First-principles data

GeTe (space group P63mc); DFT-LDA; total energy with respect to the NaCl-type structure 192.2 meV atom⁻¹
monoclinic ordered Ge0.75Si0.25O2 (space group P2, no. 3), -0.5% equibiaxial strain in (001); r²SCAN; d_max from Ge to its first coordination shell 1.951 angstrom; relative change in the (001) interplanar spacing 0.325 %
WTaO4 (space group I-4m2), at 12 GPa, started as F222; GGA-PBE; calculated E_gap 0.00 eV
tetragonal LaZnSbS (space group P4/nmm, no. 129); r²SCAN+rVV10; atomic volume 25.0 Å³/atom
trigonal ordered MoSe0.5Te1.5 (space group P3m1, no. 156), under uniaxial strain of +2% in the [0001] direction, other dimensions fixed; GW (G₀W₀@PBE); calculated E_gap 1.01 eV
tetragonal ordered Sn0.25Si0.25Ge0.5 (space group P-4m2, no. 115), +3.6% uniaxial strain parallel to [001]; PET-MAD-S 1.6 (machine-learned potential); strain energy Es 7.251 meV atom⁻¹; uniaxial stress σ (positive in tension) 2.646 GPa
cubic PrYAl4 (space group F-43m, no. 216); GGA-PBE; volumetric mass density 4.470 g/cm³; mean NN distance 2.969 angstrom; lattice parameter a 7.947 angstrom; mean Pr-site bond distance (CN = 16) 3.331 angstrom
trigonal Ga6P3As2Sb (space group P3m1, no. 156); PW91; E_f -0.31 eV per atom
trigonal LiAu2 (space group P-3m1, no. 164); GGA-PBE; electronic DOS in a window of about ±0.2 eV centered on the Fermi energy 0.253 states/eV per atom; Fermi-surface average of vF 11.97 10⁵ m/s
tetragonal LiNbO3 (space group P4/mbm, no. 127); RPBE; E_f -2.34 eV per atom [experimental value: LiNbO3 (R3c): formation enthalpy = -1338 kJ/mol]
tetragonal ZrO2, +2.4% uniaxial strain parallel to [001]; MACE-MPA-0 (machine-learned potential) (remark: without LO-TO splitting); highest optical phonon frequency at Γ 600 1/cm [experimental value: unstrained ZrO2 (tetragonal, P42/nmc): highest zone-centre phonon = 648 cm⁻¹ (powder, Raman spectroscopy)]
BN (space group F-43m), -2% biaxial strain in the (001) plane; MACE-MPA-0 (machine-learned potential); strain energy Es 11.07 meV atom⁻¹; average of the two in-plane principal stresses (tension taken as positive) -14.73 GPa
monoclinic PtHgO2 (space group P2_1/c, no. 14), +2% uniaxial strain parallel to [010]; GGA-PBEsol; strain energy Es 0.606 meV atom⁻¹; uniaxial stress σ (positive in tension) 0.732 GPa
PtCoNi2Ge2Si2 (space group Pm); GGA-PBE; atomic volume 13.7 Å³/atom
tetragonal ordered MgZr0.5Ti0.5O3 (space group P4/mmm, no. 123); AM05; conduction-band effective mass 0.28 m_e
tetragonal MgZrRuIn (space group P4mm, no. 99), under uniaxial strain of +3% in the [110] direction, other dimensions fixed; GGA-PBEsol; calculated E_gap 0.00 eV
ZrC (space group P63/mmc); r²SCAN; DOS at EF 0.152 states/eV per atom; Fermi-surface average of vF 6.728 10⁵ m/s
tetragonal Li4SrTe2Br2 (space group P4/mmm, no. 123), in the unit cell of Li4SrSe2Br2; SevenNet-0+D3(BJ) (machine-learned potential); c11 62.83 GPa; c12 29.42 GPa; c13 39.65 GPa; c33 78.62 GPa; c44 -8.13 GPa
trigonal ordered Si0.5Ge0.5 (space group P3m1, no. 156); DFT-LDA; E_f 0.03 eV per atom
monoclinic SnSiN2O (space group Cc, no. 9); GGA-PBEsol; conduction-band effective mass 0.41 m_e
trigonal GaAlNP (space group P3m1, no. 156), +2% equibiaxial strain in (0001); HSE; calculated Eg^dir 0.270 eV
tetragonal Na2SrSiS4 (space group I-4, no. 82); GGA-PBEsol; energy relative to the I-42m ordering 80.98 meV atom⁻¹
rhombohedral Li2NbAsO6 (space group R3, no. 146); GGA-PBEsol (remark: doubtful); hole effective mass mh* harmonically averaged over directions 2.790 m_e
orthorhombic TiTaNb2Ru4 (space group Amm2, no. 38), at 4 gigapascals; r²SCAN; atomic volume 15.2 Å³/atom